Calculated properties

| crystal | space group | measured | method | remark | B0 [GPa] |
|---|---|---|---|---|---|
| monoclinic lutetium tungsten nitride (LuWN₃) | No. 11 | - | r²SCAN | - | 87 |
| rhombohedral InAl₄As₄Bi | No. 160 | - | PBEsol | - | 60 |
| orthorhombic niobium titanium nitride (NbTiN₂) | No. 26 | - | SevenNet-0 (machine-learned potential) | - | 319 |
| cubic Zr-V-W compound ZrV₄W | No. 216 | - | PET-OMat-S (machine-learned potential) | - | 163 |
| rhombohedral sodium scandium lead oxide (NaScPb₂O₆) | No. 146 | - | MACE-MPA-0 (machine-learned potential) | - | 95 |
| cubic barium strontium gold antimonide (BaSrAuSb) | No. 216 | - | PET-MAD-S 1.6 (machine-learned potential) | - | 36 |
| tetragonal yttrium iridium cobalt silicide (YIrCoSi₂) | No. 119 | - | PBEsol | - | 173 |
| Al3P2As | Imm2 | - | PET-OMAD-S (machine-learned potential) | - | 78 |
| tetragonal beryllium mercury telluride (BeHg₃Te₄) | No. 121 | - | PBEsol | - | 46 |
| monoclinic BiTl₂YSe₂S₂ | No. 10 | - | SevenNet-0 (machine-learned potential) | - | 38 |
| triclinic BiBa₄As₃O₁₀ | No. 1 | - | SevenNet-0+D3(BJ) (machine-learned potential) | - | 39 |
| cubic magnesium zinc silicide (MgZnSi) | No. 216 | - | GAM | - | 66 |
| cubic V-Nb compound VNb | No. 227 | VNb (alloy, Im-3m): bulk modulus = 153.8 GPa (from elastic constants measured by in-situ neutron diffraction) | r²SCAN | - | 179 |
| cubic Mg-In compound MgIn₃ | No. 221 | - | PBEsol | - | 46 |
| monoclinic rubidium cesium thorium oxide (Rb₂Cs₂ThO₄) | No. 12 | - | SevenNet-l3i5 (machine-learned potential) | - | 22 |
| tetragonal ordered Ge₀.₂Si₀.₈C | No. 82 | - | PBEsol | - | 214 |
| hexagonal cesium cadmium phosphide (CsCdP) | No. 187 | - | PBEsol | - | 32 |
| cubic Zr-Mo-Cu compound Zr₂MoCu | No. 225 | - | PET-OMAD-S (machine-learned potential) | - | 141 |
| orthorhombic ordered Mg₀.₂₅Cd₀.₅Zn₀.₂₅Te | No. 25 | - | PBEsol | - | 42 |
| HgZn3S2Te2 | R3m | - | PBEsol | - | 55 |
| BeOsGe | I4mm | - | MACE-MPA-0 (machine-learned potential) | - | 255 |
| orthorhombic Zr-Ta-Al compound Zr₄TaAl | No. 38 | - | EAM (force field) | - | 90 |
| rhombohedral Zr-V-Cr compound Zr₂VCr | No. 166 | - | MACE-MPA-0 (machine-learned potential) | - | 91 |
| monoclinic Cd₂Zn₄Te₅Se | No. 8 | - | Stillinger-Weber (force field) | - | 53 |
| Mg2CdZnO4 | R3m | - | PET-OMAD-S (machine-learned potential) | - | 154 |
| cubic La-Au-Cu compound LaAuCu₄ | No. 216 | - | PBEsol | - | 123 |
| Zr2LiAu | P4/mmm | - | PET-MAD-S 1.6 (machine-learned potential) | doubtful: it relaxed to a cell whose proportions differ from the given one's by over 8% | 109 |
| orthorhombic W-Ta compound W₃Ta | No. 25 | - | EAM (force field) | - | 261 |
| orthorhombic Ti-Ta-Pd-Al compound TiTaPdAl₃ | No. 38 | - | PBEsol | - | 149 |
| monoclinic AlSbAs₂ | No. 8 | - | PET-OMAD-S (machine-learned potential) | - | 63 |
| orthorhombic Ti-Ir-Rh-Sn compound Ti₂Ir₃RhSn₂ | No. 21 | - | PET-MAD-S 1.6 (machine-learned potential) | - | 205 |
| tetragonal Ca-Ag-Ga compound Ca₃Ag₂Ga | No. 123 | - | MACE-MPA-0 (machine-learned potential) | - | 33 |